formula; space group; functional; remark; result; experiment
CsAlCl4; Pnma; r2SCAN meta-GGA; -; cell volume per atom 32.8 A^3/atom; volume = 32.35 Å³/atom (diffraction)
Ag3Fe4O8; C2/m; r²SCAN+U; -; "mass per unit volume 5.74 g/cc; E_compound − E_competing phases 72 meV atom⁻¹; density of states at the Fermi level 0.19 per eV per atom"; -
LaPt2Al2; I4/mmm; DFT (PBEsol); -; "mass per unit volume 10.03 g/cc; density of states at the Fermi level 0.65 per eV per atom"; -
EuBiO3; P4/nmm; r²SCAN+rVV10; -; calculated band gap 0.00 eV; -
Pd3Ga; P63/mmc; DFT (PBE); -; enthalpy of formation -0.45 eV/atom; -
CoF4; P-1; r²SCAN+U; -; mass per unit volume 3.81 g/cc; -
VMnB4; P6mm; r2SCAN meta-GGA; the magnetic order is undecided; "max. atomic moment 3.09 μB; magnetization 0.19 T; magnitude of the spin polarization at the Fermi level 14 %; energy by which FM order is favored over the best competing order -99 meV per magnetic atom"; -
NaY2CoO6; P21/c; DFT (PBE); -; "mass per unit volume 5.06 g/cc; atomization energy per atom 5.57 eV/atom; density of states at the Fermi level 0.63 per eV per atom"; -